| compound | space group | case | experiment | functional | remark | result |
|---|---|---|---|---|---|---|
| GeBiSbTe₄ | - | two-dimensional structure | - | DFT-PBEsol | - | theoretical smallest direct gap 0.577 eV |
| Hg2STe | R3m | - | - | DFT (LDA) | - | elastic constant C33 87.02 GPa; elastic constant C44 10.76 GPa; Poisson's ratio (Hill average) 0.384; longitudinal speed of sound in a polycrystal 2.976 km/s; transverse speed of sound in a polycrystal 1.290 km/s; elastic Debye temperature 140.9 K |
| CaF₂ | Pmc2₁ | +1.12% shear deformation between [100] and [010] | unstrained CaF2 (fluorite, Fm-3m): electronic permittivity 2.06 (above 10^12 Hz) | DFT-PBE | - | lowest optical phonon at the zone centre (negative if imaginary) 92.54 cm⁻¹; mean electronic relative permittivity 2.240 |
| high quartz (SiO₂) | - | external pressure of 4 GPa | - | DFT-PBE | doubtful: it includes the strain energy of another functional's geometry | enthalpy relative to the P41212 structure 14.10 meV/atom |
| rutile VO2 | P42/mnm | - | formation enthalpy -713 kJ/mol (tetragonal) | DFT-r2SCAN | doubtful: it includes the strain energy of another functional's geometry | formation energy -2.66 eV/atom |
| CPH₆F | - | two-dimensional structure | - | TPSS | doubtful | electron affinity 2.48 eV |
| ordered GaAs₀.₈₇₅P₀.₁₂₅ | P3m1 | (0001) in-plane biaxial strain of -2.4%, no out-of-plane cell relaxation | - | PET-MAD-S 1.6+D3(BJ) (machine-learned potential) | - | lowest optical phonon at the zone centre (negative if imaginary) 30.95 cm⁻¹ |
| ZrSnS₄ | P2/m | external pressure of 2 GPa | - | DFT (LDA) | - | lowest optical phonon at the zone centre (negative if imaginary) 50.00 cm⁻¹ |
| NaAgTe | Pnma | external pressure of 8 GPa | - | PET-OMat-S+D3(BJ) (machine-learned potential) | - | volume 20.8 Å³/atom |
| FeTaS₂Se₂ | P-6m2 | - | - | rVV10 | - | density of states within about 0.2 eV of the Fermi level 0.661 states/eV per atom; spin polarisation near the Fermi level -13.24 %; largest spin moment on one atom 1.610 μB |
| CsCl-type LiPd | Pm-3m | - | - | DFT (LDA) | - | formation energy -0.41 eV/atom |
| Nb₅MoN₆ | P-6m2 | biaxially strained by -0.8% in the (0001) plane | - | DFT-PBEsol | - | volume 10.4 Å³/atom |
| NbSiCSn | P3m1 | - | - | PET-MAD-S 1.6 (machine-learned potential) | - | formation energy 0.66 eV/atom |
| Cu₂VSiO₅ | P2₁ | - | - | PBE+U | - | formation energy -1.97 eV/atom |
| MnB₂ | P6/mmm | - | formation enthalpy -63.4 kJ/mol (at 298 K, by high-temperature solution calorimetry) | DFT-PBEsol | not the ground state | formation energy -0.33 eV/atom |
| Mg₅Zn₃S₄Se₄ | Cm | in the Cd₅Zn₃S₄Se₄ lattice | - | revTPSS | - | hole mass (harmonic mean over directions) 0.543 m_e |
| InAlO₃ | Pm-3m | - | - | PW91 | - | density of states within about 0.2 eV of the Fermi level 0.229 states/eV per atom |
| Mn3Co3GaSi | P4mm | - | - | SevenNet-l3i5 (machine-learned potential) | doubtful: it relaxed to a cell whose proportions differ from the given one's by over 8% | elastic constant C44 124.8 GPa |
| HfTaS₂Te₂ | - | two-dimensional structure, in-plane strain: -0.5%, biaxial | - | PET-OMat-S (machine-learned potential) | - | energy relative to the unstrained cell 0.435 meV/atom; mean in-plane stress, positive in tension -0.371 N/m |
| ScMn6Ge6 | P6/mmm | - | - | DFT (LDA) | - | net magnetic moment 0.77 μB/atom |
| Cd₄SSe₂Te | P3m1 | biaxially strained by -0.75% in the (0001) plane | - | DFT-PBE | - | volume 29.9 Å³/atom |
| RuIrGa2 | P4/mmm | - | - | DFT (LDA) | - | volume 13.3 Å³/atom |
| ZrSiCSn | Pmn2₁ | in the GeSiCSn lattice | - | DFT-r2SCAN | - | density of states within about 0.2 eV of the Fermi level 0.405 states/eV per atom |
| InB₇N₈ | Imm2 | - | - | PET-OMAD-S (machine-learned potential) | doubtful: it includes the strain energy of another functional's geometry | formation energy -0.55 eV/atom |
| CoNiIn₂ | P4/mmm | - | - | MACE-MPA-0 (machine-learned potential) | - | bulk modulus 123 GPa |
| Li2O | Fm-3m | +3.6% biaxial strain in the (001) plane, other dimensions held | - | r²SCAN+D3(BJ) | doubtful | lowest optical phonon at the zone centre (negative if imaginary) 420.2 cm⁻¹ |
| IrPt₃Ge₂Si₂ | Pm | biaxially strained by +2% in the (001) plane | - | rev-vdW-DF2 | - | density of states within about 0.2 eV of the Fermi level 0.284 states/eV per atom; energy relative to the unstrained cell 10.58 meV/atom; mean in-plane stress, positive in tension 5.148 GPa |
| Ga3AlN4 | Amm2 | - | - | MACE-MPA-0 (machine-learned potential) | - | formation energy -0.76 eV/atom |
| BN | Fmm2 | -1.2% biaxial strain in the (010) plane | unstrained BN (F-43m): volume 5.91 Å³/atom (diffraction) | rev-vdW-DF2 | - | volume 8.7 Å³/atom |
| Li₂Ti₂CrO₇ | P2₁/m | - | - | PBE+U | - | lattice constant a 7.560 Å; lattice constant b 3.745 Å; lattice constant c 9.385 Å; β of the conventional cell 96.80 ° |
| LaLuSi₂O₇ | C2 | +6.75% shear deformation between [100] and [010] | - | PBE0@PBE | - | theoretical band gap 7.47 eV |
| ordered Hf₀.₅Ti₀.₅O₂ | P2₁/m | - | - | DFT-PBE | - | mean electron effective mass 1.47 m_e |